Task: estimate the MACE-MPA-0 (machine-learned potential) result for Al2 Mg1 (Fd-3m) (-0.75% isotropic strain within the (001) plane).
Answer: average volume per atom 18.6 A^3/atom

Q: What does MACE-MPA-0 (machine-learned potential) give for O6 Pb1 Sr1 Ti2 (P4/mmm)?
A: The average volume per atom is 12.4 A^3/atom.

Q: What does PET-MAD-S 1.6+D3(BJ) (machine-learned potential) give for Sb8 Te9 (R-3m) (-1% uniaxial strain parallel to [11-20])?
A: The average volume per atom is 32.3 A^3/atom.
As measured, unstrained Sb8 Te9 (R-3m) has a volume of 31.85 Å³/atom (293 K, diffraction).

Task: estimate the DFT (PBE) result for Ga1 Nb1 O4 (Cmmm) (+1.5% isotropic strain within the (001) plane).
Answer: average volume per atom 11.5 A^3/atom
Experimentally, unstrained Ga1 Nb1 O4 (C2) has a volume of 12.59 Å³/atom (diffraction).

Q: What does r2SCAN meta-GGA give for K3 Nb2 O9 Ta1 (Cm)?
A: The average volume per atom is 13.1 A^3/atom.

Task: estimate the PET-OMat-S (machine-learned potential) result for Li2Br3 (R-3c).
Answer: average volume per atom 24.1 A^3/atom

Q: What does rigid-ion Morse (force field) give for Ge1 Mg1 O6 Zn3 (R3m)?
A: The average volume per atom is 11.1 A^3/atom.

Task: estimate the DFT (PBE) result for Cd1 Te2 Zn1 (P3m1) (+1% isotropic strain within the (0001) plane).
Answer: average volume per atom 33.0 A^3/atom

Q: What does MACE-MPA-0+D3(BJ) (machine-learned potential) give for Mg3 O8 Zn5 (Pm)?
A: The average volume per atom is 12.5 A^3/atom.

Q: What does RPBE give for S5 Ta2 (C2/m)?
A: The average volume per atom is 32.0 A^3/atom.

Q: What does GFN1-xTB (tight binding) give for C1 N3 Ti8 (C222) (at 4 GPa)?
A: The average volume per atom is 12.1 A^3/atom.

Task: estimate the PET-OMat-S (machine-learned potential) result for Nb3MoN4 (P-6m2).
Answer: average volume per atom 10.9 A^3/atom

Q: What does DFT (PBE) give for Cl1 H2 In1 (P6/mmm)?
A: The average volume per atom is 15.6 A^3/atom.

Task: estimate the DFT (PBEsol) result for Mg2 N2 Zn1 (I4/mmm).
Answer: average volume per atom 11.9 A^3/atom

Q: What does ADP (force field) give for hcp Ta (P63/mmc) (remark: doubtful: it relaxed to a cell whose proportions differ from the given one's by over 8%)?
A: The average volume per atom is 18.7 A^3/atom.
Experimentally, Ta (P-421m) has a volume of 18.34 Å³/atom (diffraction).

Q: What does DFT (PBE) give for 21R-SiC (R3m) (+1.5% uniaxial strain parallel to [0001])?
A: The average volume per atom is 10.6 A^3/atom.
In experiments on unstrained SiC (P3m1), the volume is 10.35 Å³/atom (diffraction).

Task: estimate the DFT (PBE) result for In2 Li1 Pt1 (Fm-3m).
Answer: average volume per atom 18.2 A^3/atom

Q: What does DFT (PBE) give for B1 CsBr?
A: The average volume per atom is 50.5 A^3/atom.

Q: What does DFT (PBE) give for Fe1 Mn1 Ni2 (P4/mmm)?
A: The average volume per atom is 11.8 A^3/atom.

Task: estimate the DFT-LDA result for Al4 As1 P3 (Amm2).
Answer: average volume per atom 20.6 A^3/atom

Task: estimate the DFT (PBEsol) result for Ga3AlAs3Sb (P3m1) (-1.2% biaxial strain in the (10-10) plane).
Answer: average volume per atom 23.9 A^3/atom

Q: What does Tersoff (force field) give for α-cristobalite SiO2?
A: The average volume per atom is 15.3 A^3/atom.
In the lab, it shows a volume of 14.40 Å³/atom (338 K, diffraction).

Q: What does DFT (PBE) give for Al3 Sb3 Zr10 (P-62m) (-2.4% isotropic strain within the (0001) plane)?
A: The average volume per atom is 21.0 A^3/atom.

Q: What does DFT (PBE) give for Pb3ZrTi2O9 (P4mm) (+1.5% biaxial strain in the (001) plane)?
A: The average volume per atom is 14.1 A^3/atom.